Computed values

1. rhombohedral BTO [R3m, no. 160]: HSE06 calculated band gap 3.96 eV [experimental value: BaTiO3 (perovskite): band gap = 3.2 eV (approximate, undoped)]
2. GaZn4Ir8Si3 [Pm-3m, no. 221]: r2SCAN calculated band gap 0.00 eV
3. In32Sb2Te15S31 [Pmm2, no. 25]: HSEsol calculated band gap 1.95 eV
4. Gd12Al12O35 [P1]: r2SCAN calculated band gap 1.60 eV
5. BeZnP4 [Pbca]: HSE06 calculated band gap 1.81 eV
6. Ga2CdSiP4 [Pmn21, no. 31]: HSE06 calculated band gap 2.17 eV
7. TlAlO2 [Pna21]: HSE06 calculated band gap 3.62 eV
8. bismuth pentafluoride [Pnma, no. 62]: HSE06 calculated band gap 4.16 eV
9. CsTlMgSnO4 [P4/nmm]: HSE06 calculated band gap 0.46 eV
10. Nb14InLi13O28 [P-3, no. 147]: HSE06 with spin-orbit coupling calculated band gap 1.73 eV
11. ZnMgO2 [P4/mmm, no. 123]: DD-RSH-CAM with spin-orbit coupling calculated band gap 5.10 eV [experimental value: Mg0.5Zn0.5O (alloy): band gap = 4.5 eV (film, metastable solid solution)]
12. SnTl2Cu3 [P6/mmm, no. 191]: r2SCAN calculated band gap 0.00 eV
13. NiTb4Li [P4/mcc, no. 124]: r2SCAN (remark: 4f levels left out) calculated band gap 0.00 eV
14. Sn2GeO6 [Pbcn]: HSE06 calculated band gap 3.48 eV
15. SrSeO4 [P21/c]: DD-RSH-CAM with spin-orbit coupling calculated band gap 8.64 eV
16. Pd5InTe2 [I4/mmm]: r2SCAN calculated band gap 0.00 eV
17. Li5InAs2Te [I-4m2]: HSE06 calculated band gap 1.64 eV
18. La23MoO48 [Pm, no. 6]: HSE06 calculated band gap 1.92 eV
19. Co8Hf6Sc3 [P2/m, no. 10]: r2SCAN calculated band gap 0.00 eV
20. PdCd20Se21 [C2/m, no. 12]: HSE06 calculated band gap 0.54 eV
21. M'-yttrium tantalate [P2/c, no. 13]: DD-RSH-CAM with spin-orbit coupling calculated band gap 6.92 eV [experimental value: band gap = 5.1 eV (powder, absorption edge and luminescence excitation)]
22. CaSr3Se4 [Cmmm, no. 65]: HSE06 calculated band gap 3.02 eV
23. Mo2TaTe5I [Pmmn, no. 59]: HSE06 calculated band gap 1.13 eV
24. CdAl2SiN4 [Cmc21]: HSE06 calculated band gap 3.63 eV
25. AlSbSiO6 [P42nm]: HSE06 calculated band gap 4.64 eV
26. Y4N2Te3 [Pnma, no. 62]: HSE06 calculated band gap 1.89 eV
27. Lu3Ru4Ge13 [Pm-3n]: r2SCAN calculated band gap 0.00 eV [experimental value: band gap = 0 eV (cP40 (Pr3Rh2Sn13 type), a metal, no gap)]
28. PbCaS2 [Cmmm, no. 65]: HSE06 calculated band gap 2.70 eV
29. copper(I) vanadate [I-42m, no. 121]: r²SCANh calculated band gap 1.33 eV [experimental value: optical gap = 1.17 eV (roughly, at an unstated temperature, by diffuse reflectance, on a powder)]
30. Al2YBO6 [P21/c, no. 14]: HSE06 calculated band gap 7.18 eV
31. NbCuCs2Te4 [Fddd, no. 70]: HSE06 calculated band gap 1.39 eV
32. Hg2SiSe4 [I-4, no. 82]: HSE06 calculated band gap 1.60 eV